DFT results

[DFT (PBEsol)] CuNi6Os (space group P4/mmm, #123) (remark: without LO-TO splitting): highest zone-center phonon frequency = 293 cm⁻¹
[rev-vdW-DF2] CS2 (space group P42/mnm, #136), at a pressure of 2 GPa (remark: without LO-TO splitting): highest zone-center phonon frequency = 1484 cm⁻¹ [experimental value: CS2 (Cmce) at ambient pressure: highest zone-centre phonon 1530 cm⁻¹ (ATR infrared)]
[SevenNet-0+D3(BJ) (machine-learned potential)] CHP5O3 (space group Cc, #9) (remark: doubtful: it relaxed to a cell whose proportions differ from the given one's by over 8%; without LO-TO splitting): highest zone-center phonon frequency = 2365 cm⁻¹
[rigid-ion Morse (force field)] O8Sr2Ti3 (space group C2/m, #12) (remark: without LO-TO splitting): highest zone-center phonon frequency = 791 cm⁻¹
[vdW-DF-cx] AuSbSn (space group F-43m, #216) (remark: without LO-TO splitting): highest zone-center phonon frequency = 100 cm⁻¹
[HISS] Cd5Sr (space group F-43m, #216) (remark: without LO-TO splitting): highest zone-center phonon frequency = 167 cm⁻¹
[MACE-MPA-0 (machine-learned potential)] ErGa4Zr2 (space group I4/mmm, #139) (remark: without LO-TO splitting): highest zone-center phonon frequency = 201 cm⁻¹
[DFT (PBEsol)] MnCoSn (space group I4mm) (remark: without LO-TO splitting): highest zone-center phonon frequency = 249 cm⁻¹